In experiments on F1 Tl1 (Pma2), the volume is 21.63 Å³/atom (diffraction). r2SCAN+U gives F1 Tl1 (Fm-3m) (no spin) a volume per atom of 21.6 Å³ per atom.
r2SCAN gives Cu1 P1 Se3 Tl1 (P21/c) a net magnetization of 0.00 μB/atom.
rev-vdW-DF2 gives BeSnF4 (P4/n) a volume per atom of 13.2 Å³ per atom.
r2SCAN+U gives Al2 O8 P1 V1 (P3221) a bulk modulus K of 24 GPa.
r2SCAN gives CdScInS4 (Imma) an E_form of -1.30 eV per atom.
HSE06 gives K1 Li1 O2 Zn1 (I-4m2) a volume per atom of 13.4 Å³ per atom.
When Gd1 H3 O3 (P63/m) is measured, the saturation moment per atom is 0.9986 μB (powder, in a saturating field, 2 K, SQUID magnetisation). r2SCAN+rVV10 gives Gd1 H3 O3 (P63/m) a highest magnetic moment on any atom of 6.91 μ_B, a magnetization of 0.00 T and a magnetic energy difference ΔE = E_other − E_FM (lowest-energy other order) of -1 meV per magnetic atom.
As measured, Gd3Ni2 (C2/m) has a volume of 23.18 Å³/atom (293 K, diffraction). PBE predicts that Gd3Ni2 (Cmcm) has a volume per atom of 24.4 Å³ per atom.
In experiments on LiGaTe2 (I-42d), the band gap is 2.41 eV (chalcopyrite, single crystal, 298 K). PBE predicts that chalcopyrite LiGaTe2 (I-42d) has a calculated band gap of 1.61 eV.
HSE06 predicts that Ba1 N2 Si1 (C2/c) has an E_form of -1.09 eV per atom.
HSE06 predicts that 1T-Sc2CCl2 (P-3m1) has a calculated band gap of 1.67 eV.
r2SCAN+U gives Cr1 Fe1 Na1 O5 (C2/c) a highest magnetic moment on any atom of 3.71 μ_B, a magnetization of 0.00 T and a magnetic energy difference ΔE = E_other − E_FM (lowest-energy other order) of -201 meV per magnetic atom.